Simulation summary

## ordered GeS0.75Se1.25 (C2), +2% equibiaxial strain in (001), other strain components zero
optB88-vdW results
hole mass (harmonic mean over directions): 1.712 m_e
energy relative to the unstrained cell: 4.190 meV/atom
mean in-plane stress, positive in tension: 1.198 GPa

## Au3Ag3In2 (P-6m2)
DFT-LDA results
remark: doubtful: it includes the strain energy of another functional's geometry
energy of formation: -0.11 eV per atom

## Li2AgAuPd2O4 (Pmm2), +2% isotropic strain within the (100) plane
PW91 results
remark: doubtful: the gap is so narrow that the bands may be inverted
mean electron mass: 0.73 electron masses

## Pd2LiBi (Fm-3m)
SevenNet-0 (machine-learned potential) results
volume: 17.7 Å³ per atom

## zinc(II) sulfide (ZnS) (P6_422)
PBE+D3(BJ) results
lowest optical phonon at the zone centre (negative if imaginary): 53.33 cm⁻¹

## 2H delafossite copper indium oxide
DFT (PBEsol) results
remark: without LO-TO splitting
top optical phonon: 710 cm⁻¹
experiment: CuInO2 (3-layer polytype, R-3m): highest zone-centre phonon 678 cm⁻¹ (powder, Raman)

## AgCrVO5 (Pmn21)
PBE+U results
energy of formation: -1.76 eV per atom

## scandium orthoniobate (ScNbO4) (P-4m2), using the YNbO4 cell parameters
r2SCAN meta-GGA results
remark: doubtful
hole mass (harmonic mean over directions): 1.754 m_e

## Cs2CaV4O12 (P4/mmm)
r2SCAN meta-GGA results
net moment: 0.00 μB per atom

## ordered Hf0.5Zr0.5O2 (P-4m2), uniaxial strain ε = -0.8% along [110]
GW (G0W0 from PBE) results
calculated band gap: 5.90 eV

## Pb2OF2 (C2/m)
rev-vdW-DF2 results
mean electron mass: 0.51 electron masses

## AlGe2TaO6 (Fm-3m)
DFT (PBEsol) results
mean electron mass: 0.27 electron masses

## ordered CdS0.5Se0.5 (P3m1)
PBE+D4 results
mean electron mass: 0.08 electron masses

## K3TaBi2O9 (P4/mmm)
DFT (PBE) results
remark: doubtful
density of states within about 0.4 eV of the Fermi level: 0.172 states/eV per atom

## Sc4Mn7Al (P-3m1)
r2SCAN meta-GGA results
lattice constant a: 4.858 Å
lattice constant c: 8.267 Å
density: 5.811 g/cm³
mean distance to the nearest neighbour: 2.552 Å
shortest distance from Mn to its first shell of neighbours: 2.362 Å
longest distance from Mn to its first shell of neighbours: 3.023 Å

## lithium lanthanum double tungstate (LiLaW2O8) (I-4), -1% isotropic strain within the (001) plane
r2SCAN meta-GGA results
calculated band gap: 4.42 eV

## SnPtS4 (P-3m1)
DFT-LDA results
mean electron mass: 0.40 electron masses

## TiSnS4 (P-3m1)
HSE06 hybrid DFT results
calculated band gap: 1.05 eV

## ordered MoS0.5Te1.5 (P3m1)
PBE0 results
calculated band gap: 1.27 eV

## CdMoCl6 (R-3m)
rev-vdW-DF2 results
density of states within about 0.2 eV of the Fermi level: 0.684 states/eV per atom
spin polarisation near the Fermi level: 100 %
largest spin moment on one atom: 1.636 μB

## zinc-blende aluminium antimonide, uniaxial [111] strain of -3%, laterally clamped
DFT (PBE) results
remark: without LO-TO splitting
top optical phonon: 319 cm⁻¹
experiment: unstrained AlSb (F-43m): highest zone-centre phonon 319 cm⁻¹ (infrared reststrahlen reflectivity)

## AlB3N4 (Pmm2)
PBE+D3(BJ) results
volume: 9.9 Å³ per atom

## Sn3Si4Ge7 (R3m)
PET-MAD-S 1.6 (machine-learned potential) results
shear modulus (Hill average): 35.38 GPa
Young's modulus (Hill average): 89.62 GPa
elastic constant C11: 115.0 GPa
elastic constant C12: 40.94 GPa
elastic constant C13: 33.40 GPa
elastic constant C33: 130.6 GPa

## ordered In0.25Ga0.25Al0.5Sb (Pmm2)
PET-OMAD-S (machine-learned potential) results
volume: 30.2 Å³ per atom